DFT results

At the HSE06@PBE level, Ga₃Ca₂SrGe₃H₃ (R3, rhombohedral) shows a theoretical band gap E_g of 0.94 eV.
According to MACE-MPA-0 (machine-learned potential), Hg substituting for Al (next to 1 As and 3 P) in Al2PAs (R3m) (under +4.5% of biaxial strain in the (0001) plane ({111} on the underlying cubic axes), 1 in 14) has an energy of substitution of 1.29 eV.
According to rSCAN, a sheet of GeBi2Te4 (R3m) (2 layers) (remark: doubtful) has a VBM depth below vacuum of 5.48 eV.
At the PBE level, Ga substituting for Si in GeSi2C2Sn (Cm) (1 in 10) shows a DOS near E_F (about ±0.4 eV) of 0.148 states/eV per atom.
At the r2SCAN level, RuVN (I4̄m2, tetragonal) shows an a of 4.026 Å and a unit-cell parameter c of 8.024 Å.
At the MACE-MPA-0 (machine-learned potential) level, a neutral vacant yttrium site (VY) in Ni₂YSi₂ (I4/mmm, tetragonal) (vs. pure elements, 25 atoms/cell) shows a formation energy E_f of 4.42 eV.
At the HSE06 level, the (001) facet of NiSrO₂ (Cmcm, orthorhombic) (7.4 Å thick film) (remark: doubtful: this k-mesh is coarse for a metal) shows a VBM depth below vacuum of 4.45 eV.
According to PBE, the (101) surface of W2B (I4/mcm) (9.1 Å film) has a theoretical band gap E_g of 0.00 eV. In experiments on bulk W2B (I4/mcm), the band gap is 0 eV (a metal, no gap).
According to PBE, Sn substituting for As (site 2 of 5) in Al6As5Sb (P3m1) (1 in 20) has an a of 4.118 Å, a unit-cell parameter c of 20.31 Å, a mean dopant-site bond length (CN = 4) of 2.615 Å and a relative change in mean atomic volume of 1.047 %.
At the PBE level, the (112̄0) facet of α-germanium monotelluride (R3m, rhombohedral) (8.4 Å thick film) shows an E_vac − E_CBM of 4.07 eV. Experiment gives GeTe (R3m) an electron affinity of 4.2 eV (2e+20 carriers per cm³, from Al-Al2O3-GeTe junction, tunnelling).
According to PET-OMat-S (machine-learned potential), a sheet of Ga₃Te₂Se has an E_mix (reference: GaTe and GaSe sheets of the same type) of 8.349 meV per atom.
At the MACE-MPA-0 (machine-learned potential) level, the (11-20) surface of Zn3STe2 (P3m1) (4.1 Å film) shows a surface energy of 0.14 J/m2.
At the r2SCAN level, a neutral vacant potassium site (VK) in K₃CsIBr₃ (Pm3̄m, cubic) (vs. pure elements, 32 atoms/cell) shows a formation energy E_f of 4.94 eV.
According to PET-OMat-S+D3(BJ) (machine-learned potential), a sheet of Bi₄SSe₅ (C2/m, monoclinic) (layer count 1) has a ΔH_f of -0.35 eV atom⁻¹.
According to AM05, the (110) surface of rock-salt NaBr (Fm-3m) (6.3 Å film) has a surface energy of 0.29 J/m2. In experiments on NaBr (Fm-3m), the surface energy is 0.178 J/m² ((001) face, extrapolated to 0 K, cleavage or contact angle).
At the LDA level, tin (Sn) (P6₃/mmc, hexagonal) (remark: doubtful) shows a DOS near E_F (about ±0.2 eV) of 0.037 states/eV per atom.